- beta-Mg3As2 (P-3m1): GGA-PBEsol cell volume per atom 21.0 Å³/atom [experiment: Mg3As2 (Pn-3m): volume = 22.70 Å³/atom (diffraction)]
- Zr2TiSnS8 (P2/m), +0.75% uniaxial strain along [100]: DFT-LDA cell volume per atom 20.3 Å³/atom
- ordered Ge$_{0.2}$Si$_{0.8}$C (I$\bar{4}$m2): GGA-PBEsol cell volume per atom 10.6 Å³/atom
- Cs2 Mn1 Sn1 Te4 (Fddd), uniaxially strained by +1.2% along [010]: BLYP cell volume per atom 46.7 Å³/atom [experiment: unstrained Cs2 Mn1 Sn1 Te4 (Fddd): volume = 41.67 Å³/atom (diffraction)]
- Br3 Cs1 Cu2 (Cmcm): GGA-PBEsol cell volume per atom 28.9 Å³/atom [experiment: volume = 29.52 Å³/atom (diffraction)]
- Ga16 Mn6 Os1 Sc6 (Immm): GGA-PBE cell volume per atom 16.5 Å³/atom
- ordered Hf$_{0.5}$Ti$_{0.5}$B (P2$_{1}$/m), (001)-plane biaxial strain: -0.5%: PET-OMat-S (machine-learned potential) cell volume per atom 11.8 Å³/atom
- Au3 Cu1 Sn2 (Immm): PET-OMAD-S (machine-learned potential) cell volume per atom 18.8 Å³/atom
- Cu2 In1 O4 Sc1 (P$\bar{3}$m1), uniaxially strained by -1% along [1$\bar{1}$00]: MACE-MPA-0+D3(BJ) (machine-learned potential) cell volume per atom 13.3 Å³/atom
- WAl4 (Cm), -0.5% uniaxial strain along [001]: r²SCAN cell volume per atom 15.8 Å³/atom
- ordered GeS$_{0.75}$Te$_{0.25}$ (R$\bar{3}$m): GGA-PBEsol cell volume per atom 20.6 Å³/atom
- perovskite LaYO$_{3}$, relaxed from Pna2_1: MACE-MPA-0 (machine-learned potential) cell volume per atom 15.5 Å³/atom
- cubic BaFeO3 (Pm-3m), spins ferromagnetic: DFT-LDA cell volume per atom 11.5 Å³/atom [experiment: BaFeO3 (R3m): volume = 13.08 Å³/atom (293 K, diffraction)]
- Ba2RuSnO6 (P4/mmm), -0.5% biaxial strain in the (001) plane: GGA-PBEsol cell volume per atom 13.2 Å³/atom
- Ge3 Ni1 Pt7 Si5 (Pm), (001)-plane biaxial strain: +2.4%: MACE-MPA-0 (machine-learned potential) cell volume per atom 15.8 Å³/atom
- cubic perovskite ScRh$_{3}$B: GGA-PBE cell volume per atom 14.0 Å³/atom [experiment: volume = 13.56 Å³/atom (diffraction)]
- ordered PbHf$_{0.5}$Zr$_{0.5}$O$_{3}$ (I4mm), (110)-plane biaxial strain: +2%: r²SCAN cell volume per atom 14.8 Å³/atom
- In3 O6 Sc1 (R3): MACE-MPA-0 (machine-learned potential) cell volume per atom 12.9 Å³/atom
- ordered Mo$_{0.25}$W$_{0.75}$ (Fm$\bar{3}$m), (001)-plane biaxial strain: -1%: optB88-vdW cell volume per atom 15.8 Å³/atom
- Bi2 La1 (Cmce): GGA-PBEsol cell volume per atom 31.8 Å³/atom
- LiAsO3 (R3m): SevenNet-l3i5+D3(BJ) (machine-learned potential) (remark: doubtful: it relaxed to a cell whose proportions differ from the given one's by over 8%) cell volume per atom 9.8 Å³/atom [experiment: LiAsO3 (R-3): volume = 9.48 Å³/atom (diffraction)]
- Co1 Mn1 (R$\bar{3}$m): PET-OMat-S (machine-learned potential) cell volume per atom 10.4 Å³/atom
- InGa2Al2As5 (Cm): PET-MAD-S 1.6+D3(BJ) (machine-learned potential) cell volume per atom 23.5 Å³/atom
- S3 Sb2 (C2/m): SevenNet-0+D3(BJ) (machine-learned potential) cell volume per atom 23.1 Å³/atom [experiment: S3 Sb2 (Pnma): volume = 24.16 Å³/atom (diffraction)]